At the HSE level, Fr1 Ga1 P1 (space group Immm, no. 71) shows a DOS near E_F (about ±0.4 eV) of 0.088 states/eV per atom. According to OFR2, Ir3 Ru1 (space group C2/m, no. 12) has a DOS near E_F (about ±0.4 eV) of 0.923 states/eV per atom. According to rVV10, a neutral O interstitial in Ti3S5Te (space group P3m1) (36-atom cell) has a DOS near E_F (about ±0.4 eV) of 0.397 states/eV per atom. At the r2SCAN+rVV10 level, Pd4NiAl5 (space group P4/mmm) shows a DOS near E_F (about ±0.4 eV) of 0.328 states/eV per atom. According to BLYP, Hf on the Zr site in Al1 Au2 Zr1 (space group Fm-3m, no. 225) (1 in 8) has a DOS near E_F (about ±0.4 eV) of 0.350 states/eV per atom. According to optB88-vdW, epsilon1-copper germanide has a DOS near E_F (about ±0.4 eV) of 0.255 states/eV per atom. At the r²SCAN level, Pt on the Au site in Au2 Ga1 Sr1 (space group P63/mmc, no. 194) (1 in 16) shows a DOS near E_F (about ±0.4 eV) of 0.428 states/eV per atom. At the r²SCAN level, a neutral Se vacancy (site 1 of 2) in Pd3 Se4 (space group R-3m, no. 166) (28-atom cell) shows a DOS near E_F (about ±0.4 eV) of 0.469 states/eV per atom. According to LDA, Sb on the Si site (8-fold site) in Ru5 Si3 (space group Pbam, no. 55) (1 in 12) has a DOS near E_F (about ±0.4 eV) of 0.786 states/eV per atom. According to r2SCAN+D3(BJ)-ATM, a neutral Ti vacancy (site 2 of 2) in Al1 Cu1 Ti6 (space group P-6m2, no. 187) (24-atom cell) has a DOS near E_F (about ±0.4 eV) of 1.199 states/eV per atom. At the LDA level, C3 Ga2 V5 (space group R-3m, no. 166) shows a DOS near E_F (about ±0.4 eV) of 0.569 states/eV per atom. Measurements on Dy1 Rh2 Si2 (I4/mmm) find an ordered moment of 9.9 μB (for Dy, give or take 1, below 52 K, by neutron diffraction, on a powder). At the r²SCAN level, Dy1 Rh2 Si2 (space group I4/mmm, no. 139) shows a DOS near E_F (about ±0.4 eV) of 1.036 states/eV per atom, a near-E_F spin polarization of -61.24 % and a largest single-site spin moment (m_max) of 4.708 μB. According to HISS, Cl on the O site (next to 2 Ru) in layered perovskite distrontium ruthenate (12.5% Cl) has a DOS near E_F (about ±0.4 eV) of 0.140 states/eV per atom. According to r2SCAN+rVV10, a neutral Pt interstitial in Sn2Pt3S3Se7 (space group P3m1) (45-atom cell) (remark: doubtful: the cells may differ in a second way, such as a distortion that only some of them made, so their differences needn't come from the stated change) has a DOS near E_F (about ±0.4 eV) of 0.181 states/eV per atom. At the r2SCAN+D3(BJ) level, Li on the Ga site (5-fold site) in Al4 Ga3 Mg1 Sr2 (space group C222, no. 21) (1 in 9) shows a DOS near E_F (about ±0.4 eV) of 0.257 states/eV per atom. At the OFR2 level, Fe1 Sb2 Zr6 (space group P-62m, no. 189) shows a DOS near E_F (about ±0.4 eV) of 0.945 states/eV per atom. At the BEEF-vdW level, Ba2 O6 Ru1 Ti1 (space group I4/mmm, no. 139) shows a DOS near E_F (about ±0.4 eV) of 0.276 states/eV per atom, a near-E_F spin polarization of -67.64 % and a largest single-site spin moment (m_max) of 1.359 μB. According to r²SCAN, Ce1 Ir1 Sn1 (space group P-62m, no. 189) has a DOS near E_F (about ±0.4 eV) of 1.388 states/eV per atom, a near-E_F spin polarization of 55.54 % and a largest single-site spin moment (m_max) of 0.399 μB. At the rev-vdW-DF2 level, a neutral Sn interstitial in NbSnPtS6 (space group P3m1) (36-atom cell) shows a DOS near E_F (about ±0.4 eV) of 0.250 states/eV per atom. At the HSE level, Bi on the Si site in Hf5 Si3 (space group P63/mcm, no. 193) (1 in 12) shows a DOS near E_F (about ±0.4 eV) of 0.390 states/eV per atom. According to vdW-DF3-opt2, Au2 Sn2 Zn3 (space group P63/mmc, no. 194) has a DOS near E_F (about ±0.4 eV) of 0.333 states/eV per atom. According to GGA-PBEsol, La5 Pb3 Zn1 (space group P63/mcm, no. 193) has a DOS near E_F (about ±0.4 eV) of 1.134 states/eV per atom, a VRH shear modulus G of 21.22 GPa, an E_VRH of 55.85 GPa, a C11 of 93.55 GPa, a C12 of 49.48 GPa and a C13 of 27.19 GPa. According to r²SCAN, Mo on the Rh site in Nb1 Rh1 (space group P4/mmm, no. 123) (1 in 16) has a DOS near E_F (about ±0.4 eV) of 0.842 states/eV per atom. At the vdW-DF3-opt1 level, Bi2 Ti1 (space group Fddd, no. 70) shows a DOS near E_F (about ±0.4 eV) of 0.621 states/eV per atom. At the vdW-DF-C09 level, Ni1 Pd2 Zn1 (space group P4/mmm, no. 123) shows a DOS near E_F (about ±0.4 eV) of 1.058 states/eV per atom. According to GGA-PBEsol, Pd substituting for Co (next to 8 Co) in Co3Ga (space group Fm-3m) (1 in 24) has a DOS near E_F (about ±0.4 eV) of 1.200 states/eV per atom, a near-E_F spin polarization of -64.01 %, a net magnetic moment of the simulation cell (spin only) of 30.93 μB and a largest single-site spin moment (m_max) of 1.735 μB. At the r²SCAN level, Fe on the Cu site in Cu2 Li1 Si1 (space group Fm-3m, no. 225) (1 in 16) shows a DOS near E_F (about ±0.4 eV) of 0.226 states/eV per atom, a near-E_F spin polarization of -5.33 % and a largest single-site spin moment (m_max) of 2.397 μB. According to WC, C7 Ta6 V1 (space group R-3m, no. 166) has a DOS near E_F (about ±0.4 eV) of 0.356 states/eV per atom. At the HSE06+D3(BJ) level, Mo3 S3 Se5 V1 (space group P3m1, no. 156) shows a DOS near E_F (about ±0.4 eV) of 0.104 states/eV per atom, a near-E_F spin polarization of 20.91 % and a largest single-site spin moment (m_max) of 1.181 μB. According to optB88-vdW, Ge4 La3 Pt2 (space group C2/m, no. 12) has a DOS near E_F (about ±0.4 eV) of 0.519 states/eV per atom. At the HISS level, Rh on the Co site (next to 6 Co, 5 Ni and 1 Pd) in Co3 Ni4 Pd1 (space group Pm, no. 6) (1 in 12) (remark: doubtful: the cells may be in different spin or electronic states, so their differences needn't come from the stated change) shows a DOS near E_F (about ±0.4 eV) of 0.263 states/eV per atom, a near-E_F spin polarization of -19.99 %, a net magnetic moment of the simulation cell (spin only) of 37.77 μB and a largest single-site spin moment (m_max) of 2.288 μB. At the GGA-PBEsol level, Al on the In site in Co2 In1 Y1 (space group Pmma, no. 51) (1 in 8) shows a DOS near E_F (about ±0.4 eV) of 1.176 states/eV per atom, a near-E_F spin polarization of -47.64 %, a net magnetic moment of the simulation cell (spin only) of 17.02 μB and a largest single-site spin moment (m_max) of 1.366 μB.